DFT results

Crystal, Symmetry, Functional, Result, observed
orthorhombic HO₂Tm, No. 31, optB86b-vdW, volume 11 Å³/atom, -
monoclinic AgCl₆CuK₂, No. 14, r2SCAN+rVV10, largest atomic moment 0.28 μB; magnetisation 0.00 T; size of the spin polarisation at Fermi level 0.0 %; lead of parallel spins over the best other order -9 meV per magnetic atom, -
monoclinic K₂O₃Th, No. 12, r²SCAN, density 5.33 g/cm³; energy above competing phases -85 meV/atom; cohesive energy 5.51 eV/atom, "K2O3Th (monoclinic, Li2TiO3 type, C2/c): density 5.4 g/cm³ (experimental density)"
tetragonal lanthanum oxybromide, No. 129, HSE, volume 24 Å³/atom, volume 21.31 Å³/atom (diffraction)
hexagonal AlHf₂Ti₃, No. 187, r²SCAN, net moment 0.1 μB/atom, -
orthorhombic BaClO₂Sb, No. 63, GGA-PBE, volume 22 Å³/atom, volume 20.63 Å³/atom (diffraction)
monoclinic BeFH, No. 12, r2SCAN+rVV10, energy of formation -1.8 eV/atom, -
cubic CoSe2, Pa-3, GGA-PBE, volume 17 Å³/atom, volume 16.76 Å³/atom (diffraction)
manganese metasilicate clinopyroxene, -, r2SCAN+U+rVV10, volume 11 Å³/atom, volume 11.39 Å³/atom (diffraction)
orthorhombic BLi₅O₄, No. 59, HSE, computed band gap 7.3 eV, -
orthorhombic As₃Mn₃Pd₂Rh, No. 38, r²SCAN, largest atomic moment 4.13 μB; magnetisation 0.99 T; size of the spin polarisation at Fermi level 10 %; lead of parallel spins over the best other order 7.4 meV per magnetic atom, -
paraelectric antimony sulfoiodide, No. 62, HSE, computed least direct gap 2.42 eV, "smallest direct gap 1.88 eV (paraelectric, along c, 298 K, E parallel to c, absorption edge)"